Calculated properties

According to r2SCAN, H4MnAs3NS6 (space group R3) ((0001) plane strained biaxially by +1.5%) has a net magnetization of 0.3 μB/atom.
At the PET-OMAD-S (machine-learned potential) level, SrAuAs (space group P63/mmc) shows an E_f of -0.9 eV atom⁻¹.
According to r2SCAN, Pb4Ga4GeS12 (space group P-421c) (+2.4% biaxial strain in the (001) plane) has a calculated E_g (direct) of 2.835 eV. When unstrained Pb4Ga4GeS12 (P-421c) is measured, the band gap is 2.35 eV (optical spectrum).
According to r2SCAN, TaFeGa5 (space group P4/mmm) ((001) plane strained biaxially by -2.25%) has a relative change in the (001) interplanar spacing of 2.254 %.
According to r2SCAN, Cd3In (space group Pm-3m) ((001) plane strained biaxially by +1.6%) (remark: doubtful) has a strain-induced change in total energy of 1.742 meV/atom.
According to HSE06, Ba3In2O6 (space group I4/mmm) (-1.5% uniaxial strain along [100]) has a calculated electronic band gap of 2.1 eV. Measurements on unstrained Ba3In2O6 (tetragonal, I4/mmm) find a band gap of 2.8 eV (powder).
According to MACE-MPA-0 (machine-learned potential), ZrPd3Ge2Si2 (space group Pm) (remark: doubtful: it relaxed to a cell whose proportions differ from the given one's by over 8%) has a G_Hill of 27.13 GPa, a Young's modulus (Voigt–Reuss–Hill average) of 75.04 GPa, a VRH Poisson's ratio of 0.383, a polycrystalline P-wave velocity of 4.324 km s⁻¹, a transverse sound velocity v_t of the polycrystalline aggregate of 1.884 km s⁻¹ and a θ_D from elastic constants of 248.3 K.
According to PBEsol, Pb3H4Br2 (space group P-3m1) has a G_Hill of 7.37 GPa, a Young's modulus (Voigt–Reuss–Hill average) of 18.67 GPa, a single-crystal elastic constant C11 of 40.25 GPa, a single-crystal elastic constant C12 of 12.96 GPa, a single-crystal elastic constant C13 of 4.88 GPa and a single-crystal elastic constant C33 of 13.75 GPa.
At the r2SCAN level, ZrSiO4 (space group I41/amd) shows a bulk modulus K of 227 GPa. Experimentally, it has a bulk modulus of 227.9 GPa (zircon, single crystal, 298 K, adiabatic, nonmetamict).
At the r²SCAN+SOC level, SrAg2S2 (space group C2/c) shows a calculated electronic band gap of 1.3 eV.
According to PBEsol, CuCrTe2 (space group R-3m) has an E_f of 0.1 eV atom⁻¹.
At the LDA+SOC level, LaPdCuCd (space group R3m) shows a density of electronic states g(E) within roughly 0.2 eV on either side of the Fermi level of 0.576 states/eV per atom and a mean carrier speed at the Fermi energy of 4.934 10⁵ m/s.
At the r2SCAN level, MgAuP (space group P63/mmc) (at 8 GPa) shows a density of electronic states g(E) within roughly 0.2 eV on either side of the Fermi level of 0.121 states/eV per atom.
At the LDA level, MnN2Se2 (space group C2/m) (spins parallel) shows a calculated electronic band gap of 0.0 eV.
At the MACE-MPA-0 (machine-learned potential) level, Hg2GeTe4 (space group I-4) ((100) plane strained biaxially by -1%) shows a V/N of 35 Å³/atom.
At the LDA level, Pb2CdBr6 (space group P-31m) (remark: doubtful: it includes the strain energy of another functional's geometry) shows an E_f of -1.1 eV atom⁻¹.
According to EV93, MnPd (space group P4/mmm) (+3% (001) biaxial strain, out-of-plane dimension fixed) (remark: not the ground state) has a calculated electronic band gap of 0.0 eV.
At the PBEsol level, La4Ag2MgGa (space group R-3m) shows an E_f of -0.3 eV atom⁻¹.
At the r2SCAN level, Pd4Cd5 (space group C2/m) shows an E_f of -0.3 eV atom⁻¹.
According to rSCAN, MgAs2O6 (space group P-31m) has a V/N of 10 Å³/atom.
According to HSE06, HfTa2N (space group P4/nmm) (remark: without LO-TO splitting) has a highest Γ-point phonon frequency of 579 cm^-1.
At the r2SCAN level, Ba2PtCoSb2 (space group P-6m2) shows a calculated electronic band gap of 0.0 eV.
According to rev-vdW-DF2, demicheleite-(Br) (BiSBr) (space group Pnma) (remark: doubtful) has a direction-averaged hole mass m_h (harmonic mean) of 0.940 m_0.
At the r2SCAN level, Y3Li4Ge4 (space group Immm) (on the lattice of Y3Cu4Ge4) shows an average nearest-neighbor distance ⟨d_NN⟩ of 2.635 Å and a mean distance d_avg of the 5 nearest atoms from the Li site of 2.533 Å.
According to MACE-MPA-0 (machine-learned potential), Sr2Pt4Si3 (space group I-4m2) ((100) plane strained biaxially by -1%) has a V/N of 20 Å³/atom.
At the TPSS level, TaNbSe8 (space group P422) (remark: doubtful: it includes the strain energy of another functional's geometry) shows an E_f of -0.6 eV atom⁻¹.
According to LAK, MgSc2N (space group P63/mmc) has a density of electronic states g(E) within roughly 0.2 eV on either side of the Fermi level of 0.902 states/eV per atom.
At the PBEsol level, Pt3Ni4Cu (space group I4/mmm) (under 15 GPa pressure) (remark: doubtful) shows a net magnetization of 0.2 μB/atom.
According to r2SCAN, Ga2S2Te (space group I41md) (-3% (110) biaxial strain, out-of-plane dimension fixed) has an average electron effective mass of 0.38 m_0.
According to SCAN, MgLaNi2Sb2 (space group P-3m1) has a density of electronic states g(E) within roughly 0.2 eV on either side of the Fermi level of 0.474 states/eV per atom.
According to mBEEF, SnHg5S6 (space group P2/m) has a density of electronic states g(E) within roughly 0.4 eV on either side of the Fermi level of 0.191 states/eV per atom.
According to PBEsol, CuSiP2 (space group I-42d) (uniaxial strain ∥ [100]: -1.2%) has a density of electronic states g(E) within roughly 0.2 eV on either side of the Fermi level of 0.525 states/eV per atom, a strain-induced change in total energy of -0.123 meV/atom and an applied uniaxial stress (σ > 0 for tension) of 0.129 GPa.